Simulation summary

ordered Hf$_{0.5}$Ti$_{0.5}$S$_{2}$ in P$\bar{3}$m1, no. 164, (0001)-plane biaxial strain: +2% by GW (G0W0 from PBE) → calculated smallest valence-to-conduction band gap at the same k-point 1.250 eV
ordered Sc$_{0.6}$In$_{0.4}$N in I4/mmm, no. 139 by DFT (PBE) → calculated smallest valence-to-conduction band gap at the same k-point 0.559 eV
ordered SnS$_{1.75}$Se$_{0.25}$ in Pm, no. 6, uniaxially strained by -1.5% along [100] by HSE06@PBE → calculated smallest valence-to-conduction band gap at the same k-point 1.497 eV
TiSiO4 in Cmmm by HSE06 hybrid DFT → calculated smallest valence-to-conduction band gap at the same k-point 2.684 eV
LiC in Immm, no. 71 by GW (G0W0 from PBE) → calculated smallest valence-to-conduction band gap at the same k-point 5.639 eV
Zn$_{2}$ScSe$_{3}$F in P$\bar{6}$m2, no. 187 by HSE06 hybrid DFT → calculated smallest valence-to-conduction band gap at the same k-point 2.261 eV
CsGeBrI$_{2}$ in P4/mmm, no. 123 by revPBE → calculated smallest valence-to-conduction band gap at the same k-point 0.291 eV
K$_{6}$SbBi in P$\bar{6}$m2, no. 187 by DFT-LDA (remark: doubtful: the gap is so narrow that the bands may be crossed or inverted) → calculated smallest valence-to-conduction band gap at the same k-point 0.118 eV
Al$_{2}$GaYN$_{4}$ in C2/m, no. 12, uniaxially strained by -0.5% along [100] by HSE06@PBE → calculated smallest valence-to-conduction band gap at the same k-point 3.215 eV
ordered Zn$_{0.5}$Cd$_{0.5}$Ga$_{0.5}$Al$_{1.5}$O$_{4}$ in R3m, no. 160, (0001)-plane biaxial strain: -1.5% by HSE06@PBE → calculated smallest valence-to-conduction band gap at the same k-point 4.608 eV
ordered Mg$_{0.5}$Zn$_{0.5}$O in P3m1, no. 156 by DFT (PBEsol) → calculated smallest valence-to-conduction band gap at the same k-point 1.499 eV [observed: Mg0.5Zn0.5O (alloy, P63mc): band gap = 4.5 eV (film)]
ordered Ba$_{0.25}$Sr$_{0.25}$Ca$_{0.5}$TiO$_{3}$ in I4/mmm, no. 139, (001)-plane biaxial strain: +1% by PBE0+D3(BJ)-ATM → calculated smallest valence-to-conduction band gap at the same k-point 4.032 eV
27R-carborundum in R3m, no. 160, (0001)-plane biaxial strain: +2% by LAK → calculated smallest valence-to-conduction band gap at the same k-point 4.039 eV [observed: unstrained SiC (cubic, F-43m): smallest direct gap = 6.0 eV (300 K)]
BiAgO$_{2}$ in R$\bar{3}$m, no. 166, at the lattice parameters of NaBiO$_{2}$ by r2SCAN meta-GGA (remark: doubtful: the gap is so narrow that the bands may be crossed or inverted) → calculated smallest valence-to-conduction band gap at the same k-point 1.351 eV
tungsten(IV) oxide in P6$_{3}$/mmc, no. 194 by HSE06+D3(BJ) → calculated smallest valence-to-conduction band gap at the same k-point 2.272 eV
thorium oxide selenide in P4/nmm, no. 129 by PBE0 → calculated smallest valence-to-conduction band gap at the same k-point 2.151 eV [observed: band gap = 1.65 eV (single crystal, single-crystal optical absorption)]